crystal  space group  case  observed  method  remark  result
Li2AgHF2  P-3m1  +3% biaxial strain in the (0001) plane  -  DFT (PBEsol)  -  volume 10.4 Å³ per atom
InAlSb2  R3m  at 1 GPa  -  DFT (PBE)  without LO-TO splitting  highest phonon wavenumber at q = 0 (without LO–TO splitting) 306 cm-1
Cr4C3N  Pm-3m  -  -  DFT (PBEsol)  not the ground state  single-crystal elastic constant C44 95.00 GPa; largest on-site spin moment 1.471 μB
diamond-cubic Ge  Fd-3m  -  Poisson's ratio 0.278 (close to -s12/s11, cube-axis value), microindentation hardness 7.644 GPa, longitudinal speed of sound 5.18 km/s (293 K), transverse speed of sound 3.18 km/s (298 K, quasi-isotropic), Debye temperature 374 K (diamond, 300 K)  LAK  -  Voigt-Reuss-Hill Poisson ratio ν_VRH 0.173; hardness (Vickers, empirical estimate) 7.965 GPa; speed of sound (longitudinal, polycrystalline) 5.187 km/s; speed of sound (shear waves, polycrystal) 3.260 km/s; Debye temperature from elastic constants 368.9 K
cubic SrSnO3  Pm-3m  -  SrSnO3 (Pnma): volume 13.07 Å³/atom (diffraction)  DFT (PBEsol)  -  volume 13.6 Å³ per atom
Cr2AlNbSe6  R3  +1.5% biaxial strain in the (0001) plane, other dimensions held  -  DFT (r2SCAN)  -  D(E) averaged from about 0.2 eV below to about 0.2 eV above E_F 0.255 states/eV per atom; degree of spin polarisation around E_F -95.36 %; largest on-site spin moment 2.943 μB
CoAu2Cu3  P2/m  +1% biaxial strain in the (001) plane  -  PET-OMat-S (machine-learned potential)  -  ΔE vs. the undeformed cell 1.954 meV per atom; mean in-plane stress (negative in compression) 2.200 GPa
Hf3ZrSe8  I-42m  -  -  DFT (PBEsol)  -  E_form -1.06 eV atom⁻¹
willemite-II silicon nitride  -  -1% uniaxial strain along [111]  unstrained Si3N4 (amorphous): band gap 5.0 eV (stoichiometric)  DFT (LDA)  -  calculated bandgap 3.88 eV
SnSi3O8  Immm  -  -  DFT (r2SCAN)  -  volume 8.9 Å³ per atom
Fe2VSi2  Pbcm  -  -  DFT (PBE)  -  volume 11.9 Å³ per atom
Ti4InAlN2  P-6m2  -1.2% biaxial strain in the (11-20) plane  -  DFT (LDA)  -  D(E) averaged from about 0.2 eV below to about 0.2 eV above E_F 0.474 states/eV per atom
NbSnS4  -  2D form  -  DFT (PBEsol)  without LO-TO splitting  highest phonon wavenumber at q = 0 (without LO–TO splitting) 327 cm-1
Ca2HfRuO6  P4/mmm  on the lattice of Sr2HfRuO6  -  DFT (r2SCAN)  doubtful  D(E) averaged from about 0.2 eV below to about 0.2 eV above E_F 0.215 states/eV per atom; degree of spin polarisation around E_F -87.69 %; largest on-site spin moment 1.230 μB
AgInCuSn  Pm  -2% uniaxial strain along [001]  -  PET-OMAD-S (machine-learned potential)  -  volume 19.4 Å³ per atom
zirconium nitride  P63/mmc  -  ZrN (Fm-3m): band gap 0 eV (a metal, no gap)  PW91  -  calculated bandgap 0.00 eV